DFT results

With GGA-PBEsol, we obtain for Nb (space group Im-3m) a volume of 17.5 Å^3/atom. When Nb (Im-3m) is measured, the volume is 17.98 Å³/atom (diffraction).
With PBE+D3(BJ), we obtain for MgPbZn2Te4 (space group P-4m2) a volume of 33.6 Å^3/atom.
Calculations on GaAl2P3 (space group P3m1) with GGA-PBEsol yield a volume of 20.3 Å^3/atom.
Calculations on ZrGeO4 (space group P-4m2) with MACE-MPA-0 (machine-learned potential) yield a volume of 11.0 Å^3/atom. In experiments on ZrGeO4 (I41/a), the volume is 10.41 Å³/atom (diffraction).
Calculations on Li2AlGa2As (space group P3m1) (+3% biaxial strain in the (10-10) plane) with PET-OMat-S (machine-learned potential) yield a volume of 19.1 Å^3/atom.
With MACE-MPA-0 (machine-learned potential), we obtain for In2GaAl2Sb5 (space group Imm2) a volume of 32.2 Å^3/atom.
Calculations on PbSi (space group I-4m2) with GGA-PBE yield a volume of 24.7 Å^3/atom.
With PET-OMat-S+D3(BJ) (machine-learned potential), we obtain for HfVCl8 (space group P2) a volume of 25.8 Å^3/atom.
With rSCAN, we obtain for zinc-blende WN a volume of 12.4 Å^3/atom. In experiments on WN (P-6m2), the volume is 10.23 Å³/atom (diffraction).
With MACE-MPA-0 (machine-learned potential), we obtain for BaFe2PbO6 (space group P4/mmm) (-0.8% biaxial strain in the (001) plane) a volume of 12.7 Å^3/atom.
With rev-vdW-DF2, we obtain for AlInCO (space group R3m) (at 20 GPa) a volume of 12.6 Å^3/atom.
With GGA-PBEsol, we obtain for TiNbCu4 (space group Amm2) a volume of 13.2 Å^3/atom.
With GGA-PBEsol, we obtain for In3AlB2N6 (space group Cm) a volume of 11.0 Å^3/atom.
Calculations on GaAlP2 (space group P-4m2) with DFT-LDA yield a volume of 20.1 Å^3/atom.
With PET-MAD-S 1.6 (machine-learned potential), we obtain for Sn4C3Ge (space group P3m1) (+0.75% biaxial strain in the (11-20) plane) a volume of 18.8 Å^3/atom.
With rigid-ion Morse (force field), we obtain for kyanite (Al2SiO5) a volume of 9.1 Å^3/atom. When Al2SiO5 (P-1) is measured, the volume is 9.19 Å³/atom (diffraction).
With MACE-MPA-0+D3(BJ) (machine-learned potential), we obtain for HfZrO4 (space group P-4m2) a volume of 11.3 Å^3/atom.
Calculations on InBAsN (space group R3m) with PBE+D3(BJ) yield a volume of 14.9 Å^3/atom.
Calculations on YbSnWO6 (space group P4mm) with SevenNet-l3i5 (machine-learned potential) yield a volume of 13.8 Å^3/atom.
With PET-OMat-S (machine-learned potential), we obtain for MoV4P5 (space group R-3m) (at 8 GPa) a volume of 13.5 Å^3/atom.
With GFN1-xTB (tight binding), we obtain for W3MoS8 (space group P-6m2) a volume of 17.1 Å^3/atom.
With DFT-LDA, we obtain for Hf2S2SeTe (space group P3m1) a volume of 22.8 Å^3/atom.
With PET-OMAD-S (machine-learned potential), we obtain for simple cubic Sn a volume of 27.8 Å^3/atom. In the lab, Sn (I41/amd) shows a volume of 27.05 Å³/atom (diffraction).
With SevenNet-l3i5 (machine-learned potential), we obtain for LaLuO3 (space group P3m1) a volume of 14.7 Å^3/atom.
Calculations on RuRh (space group C2) (+0.5% biaxial strain in the (010) plane) with r²SCAN yield a volume of 13.7 Å^3/atom.
Calculations on Au3AgIn (space group P3m1) (-2% biaxial strain in the (0001) plane) with PBE+D3 yield a volume of 20.3 Å^3/atom.
With GFN1-xTB (tight binding), we obtain for TiO2 (space group P3_121) (+1% uniaxial strain along [0001]) a volume of 17.0 Å^3/atom. In experiments on unstrained TiO2 (P42/mnm), the volume is 10.39 Å³/atom (diffraction).
With MACE-MPA-0 (machine-learned potential), we obtain for Sr3HfRuO7 (space group I4mm) (+0.8% biaxial strain in the (001) plane) a volume of 14.4 Å^3/atom.
Calculations on Ga3AlO6 (space group R32) (R32 order with 50% unlike pairs) with GGA-PBE yield a volume of 9.8 Å^3/atom.
With DFT-LDA, we obtain for Pd4InGa (space group P-6m2) a volume of 14.9 Å^3/atom.
Calculations on Au3Al2GaTe6 (space group Cm) with revPBE yield a volume of 33.2 Å^3/atom.
With r²SCAN, we obtain for ZnTiAg2 (space group Fm-3m) a volume of 16.1 Å^3/atom.